compound	symmetry	case	method	remark	result	measured
Ni3Co	P63/mmc	+2.4% biaxial strain in the (0001) plane, other dimensions held	DFT-r2SCAN	-	net spin moment 1.06 Bohr magnetons per atom	unstrained Ni3Co (alloy, Fm-3m): saturation moment per atom = 0.9625 μB (magnetic induction)
Zn2Sc3AlO8	R-3m	-	DFT-HSE06	-	calculated smallest direct gap 5.028 eV	-
anti-ReO3 copper nitride	-	+5.4% shear strain between [001] and [110]	DFT-HSE06	-	calculated band-gap energy 0.81 eV	unstrained Cu3N (Pm-3m): band gap = 1.75 eV
ScPdGa	P-6m2	-	DFT-PBEsol	-	density 7.240 g cm⁻³; mean nearest-neighbour distance 2.659 Å; unit cell dimension a 4.353 Å; c-axis length 3.090 Å; closest interatomic contact involving palladium 2.513 Å	-
Mn6Ge2P	P-62m	no spin	AM05	-	density of states within about 0.2 eV of the Fermi energy 1.420 states/eV per atom	-
Fe7Al2	P-3m1	-	optB88-vdW+SOC	-	density of states within about 0.2 eV of the Fermi energy 0.912 states/eV per atom; maximum local spin moment 2.225 μ_B; maximum on-site orbital magnetic moment (absolute value) 0.063 μ_B	-
ordered Y2Se0.5Te2.5	C2/m	-1.2% biaxial strain in the (010) plane	DFT-HSE06	-	elastic strain energy 2.230 meV/atom; mean in-plane stress σ∥ (positive = tensile) -0.890 GPa	-
In2Ga2Te3Se3	Cm	-	PET-OMat-S+D3(BJ) (machine-learned potential)	-	lowest zone-center optical phonon frequency (negative if imaginary) 20.95 cm^-1	-
C7H7FO4	P-1	-	PBEsol+D3	doubtful: it includes the strain energy of another functional's geometry	E_form -0.60 eV atom⁻¹	-
Zn4SSe2Te	R3m	-	Stillinger-Weber (force field)	-	bulk elastic modulus 88 GPa	-
LaAu4Ag	F-43m	-	DFT-r2SCAN	-	Poisson's ratio (Voigt–Reuss–Hill average) 0.423; longitudinal wave speed cL in a polycrystal 3.167 km s⁻¹; polycrystalline transverse sound velocity 1.159 km s⁻¹; ΘD (elastic) 143.2 K	-
ordered Ba0.25Sr0.75O	Pm-3m	-	PBEsol+SOC	-	calculated band-gap energy 2.25 eV	-
Pb2AlNbO6	Fm-3m	+2.4% uniaxial strain along [110], other dimensions held	DFT-r2SCAN	-	calculated band-gap energy 2.85 eV	-
ordered MgS0.2Se0.8	Immm	-	DFT-r2SCAN	-	polycrystalline transverse sound velocity 3.519 km s⁻¹; ΘD (elastic) 428.1 K	-
BaTi2SnO6	P4/mmm	-	DFT-HSE06	-	absorption edge at α = 10 μm⁻¹ 3.674 eV; reflectance (589 nm) 20.22 %; refractive index at 589 nm 2.634; extinction coefficient k at 589 nm 0.000; refractive index at 193 nm 2.291; extinction coefficient k at 193 nm 1.803	-
ordered Hf0.75Ti0.25O2	Pmmm	at 4.5 GPa	DFT-r2SCAN	-	unit cell dimension a 3.513 Å; b lattice parameter 4.955 Å; c-axis length 6.988 Å; density 9.710 g cm⁻³; mean nearest-neighbour distance 2.121 Å; shortest bond length from Ti to its first coordination sphere 2.093 Å	-
MgZrTe2	P63/mmc	-	SOGGA11	without LO-TO splitting	highest Γ-point phonon frequency 291 cm^-1	-
BiFeO3	R-3c	-	DFT-r2SCAN	doubtful: two programs disagree under PBEsol	net spin moment 1.00 Bohr magnetons per atom	BiFeO3 (perovskite): saturation moment per atom = 0.01 μB (in a saturating field, 5 K, weak ferromagnetism of canted antiferromagnet, epitaxial film, SQUID magnetometry)
IrCo4	I4/m	-	r2SCAN+SOC	-	net spin moment 1.64 Bohr magnetons per atom	-
CdN4H8Cl2	C2/m	-	RPA@r2SCAN	-	E_form -0.34 eV atom⁻¹	-
LaOs2Cd2C	P4/mmm	-	OFR2	-	density of states within about 0.2 eV of the Fermi energy 0.636 states/eV per atom	-
Os3Pd4	C2/m	on the lattice of Fe3Pd4	DFT-HSE06	-	calculated band-gap energy 0.00 eV	-
InGa5P2As4	Pm	+2.4% biaxial strain in the (001) plane	DFT-HSE06	-	mean atomic volume 23.8 Å³ per atom	-
ordered HfGa0.5Al1.5	R-3m	-	AM05	-	mean atomic volume 16.7 Å³ per atom	-